DFT results

With r²SCAN, we obtain for the (110) surface of zincblende AlSb (13.2 Å film) a calculated direct gap E_g,dir of 1.551 eV. Experiment gives bulk AlSb (zincblende, F-43m) a smallest direct gap of 2.3 eV (295 K, critical point E0, electroreflectance).
With HSE06@PBE, we obtain for the (110) surface of Cs2RbI3 (#139) (15.1 Å film) a calculated direct gap E_g,dir of 4.839 eV.
Calculations on an isolated sheet of AlSe (#12) (1 layer) with HSE06@PBE yield a calculated direct gap E_g,dir of 3.350 eV.
With GGA-PBE, we obtain for an isolated sheet of PbBr2 (#164) (3 layers) a calculated direct gap E_g,dir of 2.666 eV. When bulk PbBr2 (Pnma) is measured, the optical gap is 3.93 eV (8 K, two-photon excitation spectroscopy).
Calculations on the (11-20) surface of BAlP2 (#160) (8.8 Å film) with HSE yield a calculated direct gap E_g,dir of 1.623 eV.
With rev-vdW-DF2, we obtain for an isolated sheet of WS2 (#194) (1 layer) a calculated direct gap E_g,dir of 1.920 eV. In experiments on bulk WS2 (P63/mmc), the smallest direct gap is 2.0 eV (300 K, A exciton transition energy, exciton binding not added).
Calculations on 3R-MoSSe (R3m) with HSE06@PBE yield a calculated direct gap E_g,dir of 2.140 eV.
Calculations on Ga3PAs2 (#44) with GGA-PBEsol yield a calculated direct gap E_g,dir of 0.845 eV.
Calculations on the (010) surface of Ge2SiN4 (#11) (4.6 Å film) with HSE06@PBE yield a calculated direct gap E_g,dir of 1.661 eV.
With HSE06@PBE, we obtain for the (010) surface of ordered Ge0.25Si0.75 (#44) (12.8 Å film, hydrogen-capped) a calculated direct gap E_g,dir of 1.284 eV.
Calculations on an isolated sheet of 1T-HfS2 (#164) (3 layers) with HSE yield a calculated direct gap E_g,dir of 2.821 eV.
Calculations on HfSnO4 (Cmmm) with HSE06@PBE yield a calculated direct gap E_g,dir of 3.909 eV.
With HSE06@PBE, we obtain for ordered W0.5Mo0.5O3 (#31) a calculated direct gap E_g,dir of 3.900 eV.
Calculations on the (010) surface of BaNCSCl (#11) (6.9 Å film) with GGA-PBEsol yield a calculated direct gap E_g,dir of 3.837 eV.
With HSE, we obtain for the (010) surface of ordered Sn0.5Ge0.5Te (#8) (4.3 Å film) a calculated direct gap E_g,dir of 1.060 eV.
With HSE03, we obtain for ordered Mg0.5Zn0.5O (#65) a calculated direct gap E_g,dir of 3.427 eV. When Mg0.5Zn0.5O (alloy, P63mc) is measured, the band gap is 4.5 eV (film).
Calculations on the (010) surface of BaZnF4 (#36) (7.3 Å film) with GGA-PBEsol yield a calculated direct gap E_g,dir of 4.691 eV.
Calculations on the (10-11) surface of InGaO3 (#148) (8.6 Å film) with r²SCAN yield a calculated direct gap E_g,dir of 1.744 eV. As measured, bulk InGaO3 (β-Ga2O3 type, C2/m) has a band gap of 3.3 eV (approximate).
Calculations on an isolated sheet of ZnPS3 (#12) (2 layers) with BLYP+D3 yield a calculated direct gap E_g,dir of 2.547 eV.
With GGA-PBE, we obtain for the (110) surface of ordered Sn0.5Ge0.5 (#216) (4.3 Å film, hydrogen-capped) a calculated direct gap E_g,dir of 2.001 eV.
With LDA, we obtain for an isolated sheet of CdGeSe2 (#160) (1 layer) a calculated direct gap E_g,dir of 0.285 eV.
With HSE, we obtain for a (010)-cut slab of SrCl2 (about 13 Å thick, with I for the outermost Cl) a calculated direct gap E_g,dir of 4.937 eV.
With GGA-PBE, we obtain for RbGaF4 (#119) a calculated direct gap E_g,dir of 5.319 eV.
With r²SCAN, we obtain for low cristobalite (SiO2) a calculated direct gap E_g,dir of 6.069 eV. In the lab, SiO2 (P42/mnm) shows an optical gap of 8.75 eV (single crystal, 290 K, optical absorption threshold).